Calculated properties

Within GGA-PBEsol, indium gallium antimonide (InGaSb2) (P3m1) (+2% uniaxial strain along [11-20]) is found to have a mean transverse strain of -0.514 %.
cubic strontium titanate (Pm-3m) (at 5 GPa) was studied in GGA-PBEsol, where its calculated band gap equals 1.86 eV. As measured, SrTiO3 (cubic perovskite, Pm-3m) at ambient pressure has a band gap of 3.25 eV.
Within GFN1-xTB (tight binding), 4H-silicon carbide (P63mc) (-1.6% uniaxial strain along [0001]) (remark: without LO-TO splitting) is found to have a top optical phonon of 783 cm-1. Experiment gives unstrained SiC (3-layer polytype, F-43m) a highest zone-centre phonon of 795 cm⁻¹ (Raman).
intermetallic CoMoRuAu (F-43m) (at 2 GPa) was studied in GGA-PBE, where its net moment equals 0.51 μB/atom.
rock-salt zirconium nitride was studied in GGA-PBE, where its density of states within about 0.2 eV of the Fermi level equals 0.339 states/eV per atom, its mean Fermi velocity equals 10.06 10⁵ m/s, its shear modulus (Hill average) equals 151.9 GPa, its Young's modulus (Hill average) equals 379.1 GPa, its elastic constant C11 equals 535.0 GPa and its elastic constant C12 equals 108.0 GPa. As measured, it has a shear modulus of 159 GPa (NaCl type), a Young's modulus of 510 GPa (fcc), a C11 of 471 GPa (295 K, neutron scattering) and a C12 of 88 GPa (295 K, neutron scattering).
face-centered cubic platinum was studied in GGA-PBE, where its volume equals 15.6 Å³/atom. Measurements on Pt (Fm-3m) find a volume of 15.09 Å³/atom (diffraction).
Within GGA-PBEsol, GeSi2O6 (C2) (+1% biaxial strain in the (001) plane) is found to have a mean electron mass of 0.53 m_e.
Within GGA-PBEsol, CuAl2-type chromium diantimonide (spins alternating (110) planes) is found to have a density of 8.470 g/cm³ and a mean distance to the nearest neighbour of 2.790 Å. Experimentally, CrSb2 (loellingite, Pnnm) has a density of 7.25 g/cm³ (80 K).
Within PW91, lanthanum lutetium aluminum oxide (LaLuAl2O6) (I-42m) (+1.5% biaxial strain in the (001) plane) is found to have a calculated smallest direct gap of 4.088 eV.
Within GGA-PBEsol, tungsten chromium oxide (WCrO4) (P-421m) is found to have a volume of 10.1 Å³/atom.
Within PET-OMat-S (machine-learned potential), calcium cadmium iron oxide (CaCdFe4O8) (R3m) is found to have a volume of 12.4 Å³/atom.
lanthanum yttrium scandium oxide (LaYSc2O6) (I-42m) was studied in MACE-MPA-0 (machine-learned potential) (remark: without LO-TO splitting), where its top optical phonon equals 746 cm-1.